At the PW91 level, MgGaAlO4 in R3m, no. 160 (pressurized to 9 GPa) shows a calculated minimum direct band gap of 3.386 eV.
According to DFT (LDA), hafnium zirconate (HfZrO4) in I41/a, no. 88 (remark: doubtful: it includes the strain energy of another functional's geometry) has a relative energy E_rel (reference: Pban structure) of -0.490 meV/atom.
According to AM05, Sc2GeHfO7 in Cm, no. 8 has a calculated bandgap energy of 4.42 eV.
According to PBE+U, Ni2MnAg6O6 in C2/c, no. 15 has a formation energy of -0.61 eV per atom.
At the PBE+D3(BJ) level, MoVS3Se in P3m1, no. 156 (in the TaMoS3Se lattice) shows a magnetic moment per atom of 0.14 μB per atom.
According to HSE06@PBE, Ag3NaI4 in P-43m, no. 215 (+0.75% equibiaxial strain in (001)) has a calculated minimum direct band gap of 2.871 eV.
According to DFT-PBEsol, B2AsSb in R3m has a unit-cell edge length a of 3.537 angstrom, a lattice parameter c of 17.36 angstrom, a mass density of 5.783 g/cm³, a mean nearest-neighbor separation of 2.113 angstrom, a distance from antimony to the closest atom in its first coordination shell of 2.196 angstrom and a distance from antimony to the furthest atom in its first coordination sphere of 2.265 angstrom.
According to DFT-r2SCAN, La2SbF2Cl in P4mm, no. 99 (remark: doubtful: the cell is unstable against strain in DFT) has an elastic modulus C44 of 8.26 GPa.
According to GFN1-xTB (tight binding), indium mononitride (InN) (biaxially strained by -2.25% in the (10-10) plane, cell otherwise fixed) has a strain energy of 10.25 meV/atom and an average in-plane stress (tensile positive) of -4.412 GPa.
According to EAM (force field), Pt3Co3Fe2 in P4mm, no. 99 (uniaxially strained by +1% along [100]) has a V/N of 12.4 A^3/atom.
At the PET-OMat-S (machine-learned potential) level, Ti3HfC3N in R3m, no. 160 shows a bulk modulus B0 of 248 GPa.
According to optB88-vdW, PbZnS2 in P4mm, no. 99 has a calculated bandgap energy of 0.00 eV.
According to PET-OMat-S (machine-learned potential), Hf3W3CN5 in P3m1 has a formation energy of -0.80 eV per atom.
According to PET-OMAD-S (machine-learned potential), Sn4Au3InCu4 in P4mm, no. 99 has a formation energy of -0.07 eV per atom.
At the DFT-PBE level, AlGaN2 in P3m1, no. 156 (-1% equibiaxial strain in (0001)) shows a strain perpendicular to the (0001) plane of 0.469 %.
According to MACE-MPA-0 (machine-learned potential), SnHfGeSiS8 in P2, no. 3 has a formation energy of -0.52 eV per atom.
According to HSE06@PBE, hafnium(IV) selenide (HfSe2) in P63mc, no. 186 has a calculated minimum direct band gap of 2.330 eV. Experiment gives HfSe2 (1T, P-3m1) a smallest direct gap of 2.02 eV (reflectivity).
According to DFT-r2SCAN, wolfram (W) (-1.5% equibiaxial strain in (110)) has an average DOS within approximately ±0.2 eV of the Fermi level of 0.434 states/eV per atom and an average band velocity magnitude at EF of 8.702 10⁵ m/s.
According to DFT-PBEsol, A-type yttrium(III) oxide in P-3m1, no. 164 (-1% equibiaxial strain in (10-10)) has a lattice parameter c of 5.725 angstrom, a mass density of 5.702 g/cm³, a mean nearest-neighbor separation of 2.251 angstrom, a distance from oxygen to the closest atom in its first coordination shell of 2.186 angstrom, a distance from oxygen to the furthest atom in its first coordination sphere of 2.596 angstrom and a strain perpendicular to the (10-10) plane of 1.298 %. In the lab, unstrained Y2O3 (cubic, Mn2O3 type, Ia-3) shows a density of 5.01 g/cm³ (X-ray cell dimensions).
At the PBE+D3(BJ) level, RbO3Cl in R3m, no. 160 shows a mean electronic dielectric constant ε∞ of 2.296, a long-wavelength index of refraction (isotropic average) of 1.515 and a birefringence Δn (ne − no) of -0.117. Experimentally, it has a refractive index of 1.484 (at 589 nm, along c).
At the DFT-PBE level, MnSbO3 in C2/c, no. 15 (AFM, alternating (100) planes) shows a calculated bandgap energy of 0.54 eV.
According to DFT-PBE, HgCr2S4 in Fd-3m (-3% uniaxial strain along [001]) has a magnetic moment per atom of 0.86 μB per atom. As measured, unstrained HgCr2S4 (spinel, Fd-3m) has a saturation moment per atom of 0.764 μB.
At the DFT-r2SCAN level, OsK2Cl5Br in I4mm, no. 107 (remark: doubtful: it includes the strain energy of another functional's geometry) shows a formation energy of -1.35 eV per atom.
At the DFT (LDA) level, a sheet of MoSeTe (+1.2% in-plane biaxial strain) shows a strain energy of 3.793 meV/atom and an average in-plane stress (tensile positive) of 1.484 N/m.